crystal  space group  system  theory  remark  average volume per atom [Å3/atom]  measured
L12 NbIr3  -  +3% [111] uniaxial strain  optB88-vdW  -  15  unstrained NbIr3 (Pm-3m): volume 14.72 Å³/atom (diffraction)
Pd2Au3In3  P-62m, No. 189  -  PET-OMat-S (machine-learned potential)  -  19  -
KAgTe  P-6m2, No. 187  -  r²SCAN  -  32  -
silicon  Ia-3, No. 206  -0.5% (111) biaxial strain  r²SCAN  -  18  unstrained Si (Ia-3): volume 18.26 Å³/atom (diffraction)
ordered Si0.5Ge0.5SSe  P1, No. 1  -  PBE0  -  26  -
MnCo2Pb  Fm-3m  -  PBEsol  -  14  -
1T-NbS2  P-3m1  -  rVV10  -  20  -
WCu3  Pm-3m  -  N12  doubtful  13  -
ScMo5  C2/m, No. 12  +0.75% (001) biaxial strain  HSE06  -  16  -
Ni2CuAl  P4/mmm, No. 123  -  EAM (force field)  doubtful: it relaxed to a cell whose proportions differ from the given one's by over 8%  12  -
Al3B2P5  Imm2  -  PET-OMat-S (machine-learned potential)  -  17  -
Li2H4O2BrI  Pmm2, No. 25  -  SevenNet-0+D3(BJ) (machine-learned potential)  -  14  -
Pb4S3O5  P1, No. 1  -  LDA  -  17  -
InGa2Al3P6  P3m1, No. 156  -  HSE06  -  21  -
Ru2PtAl3  Cmmm, No. 65  under 1.5 GPa pressure  HSE03  -  13  -
HfNi5  Cmmm, No. 65  -1.5% (100) biaxial strain  r²SCAN  -  12  -